Relaxed structures from a DFT study of Rh on La's site in LaAlO3 (R-3c)

They can include metastable forms and reference structures, such as a clean host or a free molecule. Learned potentials proposed many of the starting structures, and made any amorphous part.

A periodic cell (Al16La15O48Rh, charge +3, net moment 1 μB), relaxed in DD-RSH-CAM with forces of up to 0.16 eV/Å left:
80
Lattice="-5.3688 3.0997 8.7405 -5.3688 -3.0997 -8.7405 0 -6.1993 8.7405" pbc="T T T"
Rh -6.326 -3.106 -5.478
O -4.398 -3.117 -5.475
O -6.616 -2.622 -3.579
O -3.926 -2.185 -3.169
O -5.011 -4.753 -3.13
Al -5.279 -3.15 -2.23
O -6.688 -3.986 -1.209
O -5.599 -1.548 -1.157
La -5.341 -6.195 -1.091
La -8.043 -1.545 -1.09
La -2.675 -1.548 -1.1
O -3.969 -3.7 -0.95
Al -8.026 -4.66 -0.01
O -5.022 -7.648 0.959
O -6.69 -5.573 1.024
La -5.334 -3.169 1.042
O -9.303 -0.911 0.986
O -4.019 -0.923 0.979
O -7.794 -3.15 1.057
O -2.358 -3.044 1.145
O -3.972 -5.239 1.198
O -6.746 -0.604 1.267
O -1.249 -0.491 1.372
Al -8.024 -1.713 2.069
Al -2.783 -1.597 2.143
Al -5.281 -6.251 2.152
O -6.624 -7.34 3.115
O -9.297 -2.47 3.19
O -4.003 -2.473 3.188
O -5.594 -4.699 3.285
La -2.676 -4.655 3.276
La -8.04 -4.639 3.276
La -5.368 0.009 3.278
O -2.891 0.001 3.263
O -3.926 -6.815 3.371
O -6.738 -2.097 3.374
O -1.234 -1.933 3.459
Al -5.355 -3.111 4.375
Al -10.647 -3.049 4.41
Al -2.656 -7.584 4.483
O -9.344 -4.066 5.35
O -6.742 0.601 5.279
O -7.736 -6.257 5.428
O -4.004 -3.995 5.378
La -5.307 -6.202 5.457
O -2.414 -6.149 5.498
O -6.684 -3.762 5.537
O -1.321 -3.72 5.523
La -8.008 -1.607 5.539
O -5.152 -1.554 5.464
La -2.712 -1.625 5.566
O -4.008 0.906 5.557
Al -8.004 -4.668 6.538
Al -2.657 -4.639 6.558
Al -5.357 -0.006 6.563
O -9.341 -5.586 7.513
O -4.002 -5.542 7.565
O -8.215 -3.096 7.641
La -5.375 -3.104 7.646
O -2.864 -3.1 7.644
O -6.684 -0.884 7.574
O -6.685 -5.307 7.724
O -4 -0.656 7.725
O -5.591 1.553 7.692
O -1.317 -5.306 7.761
Al -5.359 -6.192 8.724
Al -10.652 -6.144 8.777
Al -8.003 -1.53 8.755
La -8.012 -4.593 9.749
La -2.706 -4.574 9.727
O -6.681 -2.441 9.747
O -5.143 -4.651 9.837
La -5.304 -0.01 9.826
O -4 -2.209 9.912
Al -5.356 -3.09 10.915
O -6.744 -4.103 11.913
O -5.599 -1.491 11.997
O -4.011 -3.719 12.114
Al -2.767 -4.596 13.138
La -5.324 -3.039 14.248

A periodic cell (Al16La15O48Rh, charge +2, atomic moments summing to 1.8 μB), relaxed in r2SCAN with forces of up to 0.31 eV/Å left:
80
Lattice="-5.3688 3.0997 8.7405 -5.3688 -3.0997 -8.7405 0 -6.1993 8.7405" pbc="T T T"
O -5.374 -2.526 -6.29
Rh -5.373 -3.563 -4.817
O -6.637 -2.513 -3.541
O -4.102 -2.523 -3.545
O -5.374 -4.732 -3.166
Al -5.371 -3.076 -2.129
O -5.363 -1.42 -1.345
La -5.369 -6.177 -1.122
La -8.061 -1.55 -1.107
La -2.679 -1.547 -1.103
O -6.718 -3.736 -1.034
O -4.026 -3.744 -1.033
O -9.353 -0.909 0.872
O -6.687 -0.925 0.95
O -4.042 -0.913 0.944
O -1.376 -0.931 0.871
O -6.658 -5.653 0.969
O -4.08 -5.671 0.967
La -5.369 -3.026 1.09
O -8.069 -3.226 1.276
O -2.687 -3.23 1.28
Al -2.679 -1.47 2.15
Al -8.06 -1.471 2.15
Al -5.37 -6.047 2.288
O -7.892 0.178 3.028
O -2.844 0.178 3.026
O -5.366 -4.442 3.083
O -6.753 -6.718 3.332
O -3.994 -6.718 3.34
La -8.05 -4.639 3.274
La -2.692 -4.644 3.274
O -4.001 -2.188 3.348
La -5.369 0.012 3.263
O -6.751 -2.201 3.353
O -9.477 -2.002 3.362
O -1.268 -2.005 3.365
Al -5.37 -3.077 4.356
O -9.388 -3.972 5.35
La -5.37 -6.175 5.425
O -6.705 -3.989 5.368
O -4.024 -3.977 5.361
O -1.345 -3.986 5.351
O -6.742 0.665 5.365
O -3.994 0.655 5.368
La -7.962 -1.547 5.452
La -2.78 -1.546 5.453
O -8.052 -6.333 5.634
O -2.696 -6.334 5.64
O -5.377 -1.65 5.599
Al -5.371 0.002 6.528
Al -8.048 -4.636 6.551
Al -2.693 -4.635 6.553
O -5.364 1.66 7.391
O -8.044 -2.968 7.46
O -2.68 -2.968 7.459
O -6.725 -5.308 7.716
O -4.028 -5.291 7.711
La -5.37 -3.102 7.65
O -4.032 -0.655 7.714
O -6.719 -0.64 7.711
O -9.454 -5.23 7.816
O -1.292 -5.234 7.831
Al -5.37 2.949 8.634
Al -5.37 -6.19 8.699
Al -8.048 -1.556 8.725
Al -2.693 -1.555 8.726
O -6.716 -2.429 9.733
O -4.016 -2.442 9.739
La -7.994 -4.652 9.826
La -2.751 -4.652 9.828
La -5.369 0.017 9.789
O -5.376 -4.752 9.972
Al -5.371 -3.067 10.899
O -5.368 -1.353 11.807
O -6.699 -3.684 12.097
O -4.051 -3.695 12.102
Al -8.063 -4.643 13.022
Al -2.679 -4.646 13.023
Al -5.37 -0.064 13.105
La -5.37 -3.13 14.133
